Simulation summary

| Crystal | Space group | Case | Functional | Result | measured |
|---|---|---|---|---|---|
| pyrochlore Y₂Mn₂O₇ | - | (001)-layered antiferromagnetic order | PBE+U | largest atomic spin magnetic moment 3.041 μB | - |
| rhombohedral Pd₃Co₃Sn₂ | R3̄m | - | DFT-PBE | density 10.09 g cm⁻³; average nearest-neighbour interatomic distance 2.605 angstrom; unit-cell edge length a 4.374 angstrom; c-axis lattice parameter 21.87 angstrom; mean first-shell distance ⟨R⟩ for the Co site 2.796 angstrom | - |
| monoclinic Hf₅Pt₃Si₈ | Pm | - | LAK | DOS near E_F (about ±0.4 eV) 0.322 states/eV per atom | - |
| cubic CuSO₄ | F4̄3m | - | hybrid DFT (HSE06) | largest atomic spin magnetic moment 0.651 μB | CuSO4 (Pnma): ordered moment 1 μB (powder, for Cu, neutron diffraction) |